Experiment gives TiO2 (anatase, I41/amd) a smallest direct gap of 3.98 eV (experiment quoted from earlier work). mBJ gives baddeleyite-type TiO2 [P21/c] a calculated direct band gap of 3.300 eV.

DFT-PBE predicts that PbSnBi2 [R3m] (at 6 GPa) has a calculated bandgap energy of 0.00 eV.

PET-MAD-S 1.6 (machine-learned potential) gives LuAgSb4O12 [P-1] a G_VRH of 49.91 GPa, an isotropic Young's modulus in the Voigt–Reuss–Hill (VRH) scheme of 128.6 GPa, a VRH Poisson's ratio of 0.288, a polycrystalline longitudinal sound velocity of 5.100 km/s, a transverse elastic wave velocity in the polycrystal of 2.781 km/s and a θD from elastic constants of 385.5 K.

When unstrained AgBr (rocksalt, Fm-3m) is measured, the electron mass is 0.288 m_e (polaron mass, cyclotron resonance). GFN1-xTB (tight binding) gives AgBr [F-43m] (under biaxial strain of +0.5% in the (001) plane) an electron effective mass of 0.67 m₀.

DFT-PBE predicts that YMnB3C [Pbam] has a ΔHf of -0.46 eV atom⁻¹.

SevenNet-0 (machine-learned potential) gives CsCu2I3 [Cmcm] (remark: doubtful: it relaxed to a cell whose proportions differ from the given one's by over 8%) a ΔHf of -0.75 eV atom⁻¹.

PET-OMAD-S (machine-learned potential) predicts that Al2NP [P-4m2] (under biaxial strain of +0.8% in the (110) plane) has a volume per atom of 14.9 Å3/atom.

DFT-PBE gives PrAlSn [I41md] (-1.5% biaxial strain in the (001) plane) a near-Fermi-level density of states (DOS, window half-width ≈ 0.2 eV) of 2.162 states/eV per atom, a near-EF spin polarization of 81.64 %, a largest atomic spin magnetic moment of 2.124 μ_B, a strain energy per atom of 3.648 meV atom⁻¹ and a mean in-plane normal stress in the tension-positive convention of -1.420 GPa.